Relaxed structures from a DFT study of Er on B's site in BP (F-43m)

They can include metastable forms and reference structures, such as a clean host or a free molecule. Learned potentials proposed many of the starting structures, and made any amorphous part.

A periodic cell (B26ErP27, charge -1, net moment 1 μB), relaxed in HSE06:
54
Lattice="-6.8043 0 6.8043 0 6.8043 6.8043 -6.8043 6.8043 0" pbc="T T T"
Er -6.203 6.21 0.246
B -2.331 0.058 2.323
B -0.055 2.336 2.321
P -3.42 3.421 3.38
P -5.707 5.708 3.37
P -7.965 7.969 3.393
B -4.495 0.072 4.518
B -2.294 2.296 4.548
B -9.061 4.544 4.528
B -0.07 4.5 4.523
B -4.563 4.564 4.509
B -6.83 6.832 4.527
B -4.543 9.064 4.528
P -5.691 3.425 5.643
P -3.424 5.691 5.644
P -7.947 5.688 5.653
P -5.686 7.949 5.652
P -10.221 7.973 5.678
P -7.971 10.225 5.68
B -4.517 2.353 6.794
B -2.349 4.518 6.795
B -6.816 4.556 6.801
B -9.077 6.829 6.796
B -4.554 6.819 6.801
B -6.829 9.077 6.796
P -7.952 3.409 7.916
P -10.202 5.69 7.893
P -5.683 5.685 7.93
P -7.949 7.95 7.93
P -3.406 7.954 7.916
P -10.234 10.235 7.918
P -5.69 10.201 7.892
P -12.341 8.246 8.114
P -8.238 12.342 8.113
B -9.088 4.548 9.059
B -4.56 4.562 9.085
B -11.325 6.849 9.086
B -6.814 6.814 9.079
B -9.087 9.087 9.063
B -4.547 9.09 9.058
B -6.849 11.325 9.086
P -7.954 5.679 10.195
P -10.19 7.932 10.203
P -5.677 7.955 10.194
P -12.531 10.219 10.214
P -7.93 10.19 10.203
P -10.212 12.53 10.211
B -9.068 6.822 11.342
B -6.821 9.066 11.342
P -11.987 11.992 11.915
P -10.132 10.135 12.449
P -7.87 7.866 12.461
B -9.012 9.015 13.586
B -11.228 11.228 13.573

A periodic cell (B26ErP27, charge +2), relaxed in DD-RSH-CAM with forces of up to 0.17 eV/Å left:
54
Lattice="-6.8043 0 6.8043 0 6.8043 6.8043 -6.8043 6.8043 0" pbc="T T T"
Er -6.806 6.813 0.823
P -3.401 3.405 3.325
P -5.701 5.704 3.336
P -7.905 7.91 3.337
B -2.256 2.263 4.442
B -4.547 4.547 4.441
B -6.803 6.807 4.513
P -5.678 3.45 5.593
P -7.933 5.675 5.639
P -3.452 5.683 5.589
P -10.155 7.93 5.59
P -5.672 7.939 5.639
P -7.928 10.164 5.593
B -4.467 2.334 6.598
B -2.336 4.476 6.599
B -6.792 4.552 6.777
B -9.058 6.815 6.776
B -4.548 6.798 6.777
B -6.814 9.062 6.777
P -7.931 3.419 7.885
P -10.192 5.678 7.885
P -5.677 5.682 7.914
P -7.929 7.931 7.914
P -3.414 7.936 7.886
P -5.674 10.194 7.884
P -10.206 10.209 8.052
P -11.946 8.47 8.192
P -8.463 11.948 8.191
B -9.062 4.548 9.038
B -4.545 9.066 9.038
B -6.771 2.347 9.061
B -4.581 4.585 9.114
B -11.27 6.836 9.058
B -6.803 6.807 9.06
B -2.336 6.778 9.06
B -9.026 9.029 9.113
B -6.834 11.268 9.059
P -7.937 5.672 10.177
P -10.167 7.927 10.249
P -5.669 7.941 10.177
P -10.244 12.491 10.25
P -7.921 10.166 10.251
P -12.489 10.253 10.252
B -6.82 4.562 11.337
B -9.055 6.788 11.329
B -4.552 6.825 11.331
B -11.334 9.082 11.345
B -6.786 9.053 11.335
B -9.076 11.336 11.345
P -7.967 7.961 12.409
P -12.444 12.457 12.413
P -10.205 10.209 12.478
B -9.071 9.074 13.572
B -11.339 11.343 13.572

A periodic cell (B26ErP27, charge +1, net moment 1 μB), relaxed in DD-RSH-CAM with forces of up to 0.24 eV/Å left:
54
Lattice="-6.8043 0 6.8043 0 6.8043 6.8043 -6.8043 6.8043 0" pbc="T T T"
Er -6.806 6.818 0.804
P -3.4 3.406 3.348
P -5.685 5.69 3.365
P -7.919 7.926 3.367
B -2.264 2.272 4.481
B -4.537 4.54 4.481
B -6.802 6.808 4.525
P -5.684 3.425 5.607
P -7.938 5.672 5.645
P -3.423 5.688 5.605
P -10.182 7.927 5.606
P -5.666 7.944 5.645
P -7.921 10.19 5.608
B -4.49 2.316 6.64
B -2.311 4.495 6.64
B -6.794 4.546 6.781
B -9.065 6.815 6.781
B -4.539 6.8 6.781
B -6.81 9.069 6.781
P -7.932 3.415 7.895
P -10.195 5.676 7.896
P -5.672 5.678 7.914
P -7.932 7.937 7.914
P -3.408 7.938 7.896
P -10.205 10.21 7.938
P -5.671 10.2 7.895
P -11.953 8.464 8.267
P -8.455 11.956 8.266
B -9.063 4.546 9.049
B -4.541 9.068 9.049
B -6.797 2.339 9.089
B -4.556 4.562 9.077
B -11.277 6.81 9.086
B -6.802 6.808 9.056
B -2.328 6.804 9.088
B -9.048 9.054 9.077
B -6.806 11.278 9.086
P -7.933 5.676 10.183
P -10.164 7.931 10.23
P -5.671 7.939 10.183
P -7.925 10.167 10.23
P -12.483 10.254 10.233
P -10.245 12.488 10.231
B -6.802 4.557 11.334
B -9.059 6.806 11.326
B -4.547 6.809 11.329
B -11.333 9.082 11.338
B -6.802 9.06 11.331
B -9.075 11.337 11.338
P -7.968 7.965 12.41
P -12.443 12.456 12.417
P -10.204 10.21 12.47
B -9.074 9.079 13.575
B -11.334 11.34 13.575

A periodic cell (B26ErP27), relaxed in DD-RSH-CAM with forces of up to 0.19 eV/Å left:
54
Lattice="-6.8043 0 6.8043 0 6.8043 6.8043 -6.8043 6.8043 0" pbc="T T T"
Er -6.813 6.815 0.794
P -3.401 3.405 3.351
P -5.675 5.677 3.372
P -7.931 7.936 3.376
B -2.271 2.276 4.496
B -4.532 4.534 4.495
B -6.802 6.806 4.522
P -5.691 3.407 5.603
P -7.943 5.667 5.637
P -3.405 5.691 5.602
P -10.202 7.922 5.603
P -5.663 7.946 5.637
P -7.916 10.207 5.604
B -4.508 2.303 6.651
B -2.295 4.507 6.651
B -6.796 4.54 6.773
B -9.071 6.814 6.773
B -4.535 6.799 6.773
B -6.81 9.073 6.773
P -10.205 10.209 7.846
P -7.936 3.409 7.889
P -10.201 5.672 7.891
P -5.669 5.673 7.904
P -7.937 7.94 7.904
P -3.405 7.94 7.891
P -5.669 10.203 7.889
P -11.935 8.482 8.332
P -8.474 11.937 8.331
B -9.064 4.545 9.043
B -4.54 4.544 9.04
B -6.803 6.807 9.043
B -9.066 9.069 9.039
B -4.541 9.069 9.043
B -6.818 2.335 9.096
B -11.281 6.789 9.092
B -2.326 6.823 9.094
B -6.786 11.28 9.093
P -7.931 5.677 10.176
P -10.166 7.931 10.2
P -5.674 7.936 10.176
P -7.927 10.167 10.2
P -12.483 10.251 10.203
P -10.246 12.485 10.203
B -6.788 4.549 11.32
B -9.065 6.819 11.313
B -4.543 6.793 11.316
B -11.335 9.08 11.321
B -6.817 9.066 11.316
B -9.074 11.337 11.321
P -7.97 7.967 12.396
P -12.443 12.453 12.405
P -10.205 10.208 12.452
B -9.078 9.081 13.562
B -11.331 11.335 13.562

A periodic cell (B26ErP27, charge -2), relaxed in DD-RSH-CAM with forces of up to 0.18 eV/Å left:
54
Lattice="-6.8043 0 6.8043 0 6.8043 6.8043 -6.8043 6.8043 0" pbc="T T T"
Er -6.159 6.175 0.17
B -2.335 0.06 2.331
B -0.059 2.342 2.332
P -3.422 3.423 3.38
P -5.712 5.712 3.364
P -7.977 7.981 3.401
B -4.487 0.079 4.536
B -9.057 4.538 4.526
B -0.079 4.494 4.545
B -4.567 4.569 4.51
B -6.834 6.836 4.528
B -4.539 9.059 4.527
B -2.303 2.302 4.569
P -5.695 3.426 5.645
P -3.425 5.694 5.647
P -7.951 5.694 5.653
P -10.227 7.973 5.691
P -5.693 7.953 5.652
P -7.973 10.23 5.692
B -4.529 2.35 6.811
B -2.349 4.527 6.812
B -6.822 4.56 6.804
B -9.079 6.833 6.807
B -4.558 6.824 6.804
B -6.835 9.078 6.807
P -7.956 3.41 7.92
P -10.204 5.692 7.884
P -5.688 5.689 7.932
P -7.947 7.949 7.932
P -3.407 7.959 7.919
P -10.239 10.237 7.921
P -5.695 10.205 7.881
P -12.383 8.219 8.104
P -8.206 12.384 8.096
B -9.094 4.551 9.061
B -4.564 4.563 9.09
B -11.334 6.848 9.082
B -6.815 6.815 9.092
B -9.087 9.087 9.063
B -4.55 9.097 9.057
B -6.848 11.335 9.081
P -7.953 5.675 10.2
P -10.196 7.925 10.192
P -5.673 7.954 10.196
P -12.536 10.221 10.22
P -7.922 10.196 10.189
P -10.212 12.532 10.213
B -9.072 6.823 11.337
B -6.822 9.07 11.336
P -11.94 11.945 11.877
P -7.865 7.862 12.448
P -10.12 10.124 12.444
B -9.002 9.007 13.588
B -11.206 11.208 13.576

A periodic cell (B26ErP27, charge -1, net moment 1 μB), relaxed in DD-RSH-CAM:
54
Lattice="-6.8043 0 6.8043 0 6.8043 6.8043 -6.8043 6.8043 0" pbc="T T T"
Er -6.201 6.209 0.254
B -2.332 0.06 2.324
B -0.057 2.338 2.322
P -3.42 3.421 3.379
P -5.708 5.709 3.37
P -7.965 7.97 3.392
B -4.498 0.072 4.52
B -2.294 2.296 4.548
B -9.061 4.543 4.528
B -0.07 4.504 4.525
B -4.563 4.564 4.509
B -6.83 6.832 4.527
B -4.543 9.064 4.528
P -5.693 3.426 5.642
P -3.425 5.692 5.642
P -7.947 5.687 5.652
P -5.686 7.949 5.651
P -10.221 7.973 5.677
P -7.97 10.224 5.679
B -4.518 2.353 6.791
B -2.349 4.518 6.792
B -6.817 4.557 6.801
B -9.077 6.829 6.796
B -4.554 6.819 6.801
B -6.829 9.076 6.796
P -7.953 3.41 7.915
P -10.2 5.69 7.893
P -5.684 5.686 7.929
P -7.949 7.95 7.929
P -3.407 7.955 7.915
P -10.235 10.235 7.915
P -5.69 10.199 7.892
P -12.336 8.253 8.118
P -8.244 12.337 8.117
B -9.088 4.548 9.061
B -4.561 4.562 9.085
B -11.323 6.848 9.087
B -6.814 6.815 9.079
B -9.087 9.088 9.062
B -4.546 9.09 9.059
B -6.848 11.323 9.087
P -7.955 5.68 10.195
P -10.19 7.932 10.203
P -5.679 7.955 10.193
P -12.53 10.22 10.214
P -7.93 10.19 10.202
P -10.213 12.53 10.211
B -9.067 6.823 11.343
B -6.822 9.066 11.343
P -11.982 11.986 11.911
P -10.132 10.134 12.448
P -7.869 7.865 12.463
B -9.012 9.016 13.587
B -11.226 11.226 13.574
